formula & space group & case & method & remark & result & measured \\
\hline
niggliite (SnPt) & - & neutral Sn-on-Pt antisite defect, Sn-rich case, periodic cell with 32 atoms & MS2 & doubtful: it includes the strain energy of another functional's geometry & formation enthalpy 0.4 eV & - \\
rock-salt KCl & Fm-3m & (001) surface, 12.5 Å film & r2SCAN & - & ionization potential 6.6 eV & KCl (Fm-3m): ionisation energy 8.6 eV (slow-electron absorption) \\
InGa2Al2P5 & R3m & - & PET-OMat-S+D3(BJ) (machine-learned potential) & - & cell volume per atom 21 A^3/atom & - \\
ScAlN2 & Pmmn & - & PBEsol & - & calculated band gap E_g 0.8 eV & - \\
GeS & - & freestanding sheet & PBE & - & ionization potential 5.1 eV & - \\
ordered W0.75Mo0.25S0.75Se1.25 & P3m1 & I atom occupying a Se lattice site (site 4 of 5), 1 of 15 replaced & PBE+D3(BJ) & - & a 3.235 Å; unit-cell parameter c 25.28 Å; ⟨d_NN⟩ (dopant site, 3-fold coordination) 2.795 Å; atomic volume change ΔΩ/Ω_0 1.069 % & - \\
HgBa(1 1 0) surface & Pm-3m & film thickness 17.3 Å & LDA & doubtful: it includes the strain energy of another functional's geometry & surface energy 0.6 J/m^2 & - \\
Mg5Hg3 & P63/mcm & neutral Hg-on-Mg antisite (8-fold site), 32-atom cell, Mg-rich & rev-vdW-DF2 & doubtful: it includes the strain energy of another functional's geometry & formation enthalpy 1.1 eV & - \\
ordered Cd0.5Zn0.5Ga2O4 & F-43m & - & PBEsol & - & cell volume per atom 11 A^3/atom & - \\
IrGe(0 1 0) surface & Pnma & film thickness 7.1 Å & PBEsol & - & surface energy 1.8 J/m^2 & - \\
VNbO5(0 1 0) surface & Cm & film thickness 7.4 Å & PBE & - & EA 4.9 eV & - \\
Co2NiCu & Pmm2 & - & PBEsol & - & a 2.462 Å; unit-cell edge length b 4.059 Å; unit-cell parameter c 4.253 Å & - \\
ordered Zr0.5Hf0.5SSe & P-3m1 & - & PBE+D3(BJ) & - & a 3.680 Å; unit-cell parameter c 11.77 Å & - \\
TaVC2(10-10) surface & R-3m & film thickness 5.3 Å & PBE & - & DOS within ~0.2 eV of E_F 0.490 states/eV per atom & - \\
ordered Ga0.8Al0.2Sb(11-20) surface & R3m & film thickness 6.5 Å & PET-OMAD-S+D3(BJ) (machine-learned potential) & - & surface energy 0.8 J/m^2 & - \\
Cr2SbTe & P-6m2 & (11-20) surface, 4.0 Å film & r2SCAN & - & net magnetic moment μ 1.8 μ_B/atom & - \\
Co & Fm-3m & - & PBEsol & - & DOS within ~0.4 eV of E_F 1.134 states/eV per atom; degree of spin polarisation around E_F -62.52 %; largest atomic spin magnetic moment 1.631 μB & Co (cubic close-packed (fcc), nanocrystalline, Fm-3m): ordered moment 1.8 μB (film, 21.6 nm, for Co, 300 K, SQUID magnetometry) \\
Sn2Ag3Au3 & P-6m2 & Bi atom occupying a Sn lattice site (site 1 of 2), 25% Bi doping & PBE & doubtful & DOS within ~0.4 eV of E_F 0.277 states/eV per atom & - \\
VSiC2 & P3m1 & In substituting for Si (site 2 of 2), 1 in 8 & r2SCAN & - & substitution energy E_sub 3.0 eV & - \\
GaThSi(1 0 0) surface & I-4m2 & film thickness 6.2 Å & r2SCAN & - & surface energy 1.3 J/m^2 & - \\
Ge2ScSbTe5 & Cm & - & PBEsol & - & cell volume per atom 29 A^3/atom & - \\
Mo2WNbS8 & Pm & freestanding sheet, 2 monolayers & PBE+D3(BJ) & - & cleavage energy 0.6 J/m^2 & - \\
cubic LaOF(1 1 0) surface & F-43m & film thickness 4.1 Å & LDA & doubtful: it includes the strain energy of another functional's geometry & surface energy 0.8 J/m^2 & - \\
Si5C3Ge2 & Cm & Ga atom occupying a Si lattice site (site 5 of 5), 20% Ga doping & r2SCAN & doubtful & avg. dopant–NN distance 1.995 Å & - \\
SnAgIn2(1 1 0) surface & P4/mmm & film thickness 9.4 Å & PBE & - & work function 4.1 eV & - \\
B2 ZrRu & Pm-3m & W substituting for Zr, 1 in 16 & BLYP & - & DOS within ~0.4 eV of E_F 0.509 states/eV per atom & - \\
Co2MnSi & - & (110)-oriented film, ≈8 Å thick, Co → Ni substitution at the outermost Co sites & PBEsol & - & avg. NN distance r_NN 2.370 Å; distance between the outermost atomic planes 6.226 Å; nearest-neighbour distance from a substitution site to the rest of the slab 2.336 Å & - \\
ordered Sn0.25Si0.75O2 & Cmmm & F atom occupying an O lattice site (next to 3 Si), 1 of 32 replaced & PBEsol & - & a 6.028 Å; unit-cell edge length b 6.330 Å; unit-cell parameter c 5.714 Å; ⟨d_NN⟩ (dopant site, 3-fold coordination) 2.070 Å; atomic volume change ΔΩ/Ω_0 2.284 % & - \\
CaMgO4 & P21/c & - & PBEsol & - & transverse acoustic velocity v_T in polycrystalline form 3.643 km/s; Debye temperature derived from elastic moduli 546.5 K & - \\
o-HfO2 & Pca21 & neutral interstitial Li atom, Hf-rich case, periodic cell with 24 atoms & TPSS & doubtful: it includes the strain energy of another functional's geometry & formation enthalpy 2.1 eV & - \\
cubic BN & - & - & PBE & - & average electronic part of the relative permittivity 4.614 & electronic permittivity 4.5 \\
InLi3 & I4/mmm & neutral missing Li atom (site 1 of 2), supercell size: 32 atoms & PBE & - & DOS within ~0.4 eV of E_F 0.404 states/eV per atom & - \\